First-principles data

Mn (Fmmm), at 20 GPa by MEAM (force field) → volume 11.1 Å³/atom [expt.: Mn (I-43m) at ambient pressure: volume = 12.20 Å³/atom (diffraction)]
trigonal CdAu₂GeO₄ (P3̄m1, no. 164) by PBE+D3 → density of states within about 0.2 eV of the Fermi level 0.548 states/eV per atom